Simulation summary

| Compound | Space group | System | experimental value | Functional | Remark | Result |
|---|---|---|---|---|---|---|
| TiGeSi | C2/c, No. 15 | - | - | LDA | doubtful: it includes the strain energy of another functional's geometry | ΔE_f -0.58 eV atom⁻¹ |
| half-Heusler LuPtBi(1 1 0) surface | - | 6.9 Å thick film | - | PBE | doubtful: it includes the strain energy of another functional's geometry | surface energy γ 0.97 J/m2 |
| W2Ti2C3Si | P-3m1, No. 164 | - | - | r2SCAN | - | a-axis length 3.079 Å; lattice constant c 22.42 Å |
| Fe3Pt intermetallic | - | (111) surface slab, thickness ≈ 9 Å | - | PBEsol | doubtful | spin polarization around the Fermi energy -77.10 % |
| HfTiO4 (hafnium titanate) | C2, No. 5 | (1 0 0) facet, 9.7 Å thick film | - | HSE06 | - | conduction band minimum below the vacuum level 4.03 eV |
| B4P3N | P-43m, No. 215 | - | - | SCAN | - | V/N 10.1 Å^3/atom |
| Sr3CrN3 (strontium chromium nitride) | P63/m, No. 176 | (0001) facet, 7.9 Å thick film | - | PBEsol | doubtful | density of states N(E) averaged over approximately E_F ± 0.2 eV 0.336 states/eV per atom |
| CeAsS | P4/nmm | (100) surface, 3.9 Å film | - | PBE | - | mean nearest-neighbor separation 2.654 Å; film thickness t from the outermost nuclear positions 3.112 Å; minimum distance between any two atoms 2.534 Å |
| Mg5S3Se2 | Cm | (010) surface, 6.1 Å film | - | r2SCAN | doubtful: it includes the strain energy of another functional's geometry | surface energy γ 0.64 J/m2 |
| Y4O4TeSe | Cmmm | - | - | PBEsol | - | orientationally averaged effective hole mass (harmonic average) 0.546 mₑ |
| PdSeO3 | P21/m | sheet, 1 layer | - | HSE06@PBE | - | theoretical lowest direct bandgap 2.834 eV |
| NbWSe3S | Cm, No. 8 | freestanding sheet, 2-layer | - | LDA | - | density of states N(E) averaged over approximately E_F ± 0.2 eV 0.643 states/eV per atom |
| 3R-Nb2CS2 | - | freestanding sheet, 3-layer | - | rev-vdW-DF2 | doubtful | electron work function 5.78 eV |
| Al5PAs4 | I-4 | (100) surface, 13.4 Å film | - | LDA | - | theoretical lowest direct bandgap 0.564 eV |
| Fe2NiNO | I4mm | - | - | PBE | - | a-axis length 2.794 Å; lattice constant c 13.11 Å; density ρ 6.505 g/cm3; mean nearest-neighbor separation 1.938 Å; minimum distance between any two atoms 1.874 Å |
| GaBAsSb(11-20) surface | R3m, No. 160 | 5.8 Å thick film | - | PBE+D3 | - | electron work function 4.87 eV |
| InGaAs2 (indium gallium arsenide) | Pmn21, No. 31 | (1 0 0) facet, 4.2 Å thick film | - | PBEsol | - | surface energy γ 0.49 J/m2 |
| NaGe3P3 | Pmc21, No. 26 | neutral Ge vacancy defect (VGe) (next to 1 Ge and 3 P), 28 atoms per supercell | - | PBE | doubtful: the cell, or its vacuum, may be too small for this result | average outward movement of the atoms coordinating the defect site 0.587 Å; maximum host-atom displacement 0.800 Å |
| Li2AgGe | Fm-3m | (110) surface, 6.6 Å film | - | r2SCAN | - | electron work function 3.87 eV |
| Ta2NbSi6 (tantalum niobium silicide) | C222, No. 21 | (0 0 1) facet, 19.7 Å thick film | - | LDA | doubtful: it includes the strain energy of another functional's geometry | surface energy γ 2.74 J/m2 |
| Cs3BrI2 | Cmmm | (100) surface, 6.3 Å film | - | PBE0@PBE | - | theoretical lowest direct bandgap 5.035 eV |
| GeS (germanium(II) sulfide) | R3m, No. 160 | freestanding sheet, 1-layer | GeS (Pnma): electron affinity = 4.11 eV (photoemission ionisation energy minus band gap) | PBE0@PBE | doubtful | conduction band minimum below the vacuum level 3.45 eV |
| Mn2PAsS6 | Cm | sheet, 1 layer | - | rev-vdW-DF2 | - | largest on-site spin moment 1.979 μ_B |
| CaCdAsBr(11-20) surface | P-6m2, No. 187 | 7.2 Å thick film | - | PBE+D3(BJ) | - | valence band maximum below the vacuum level 4.46 eV |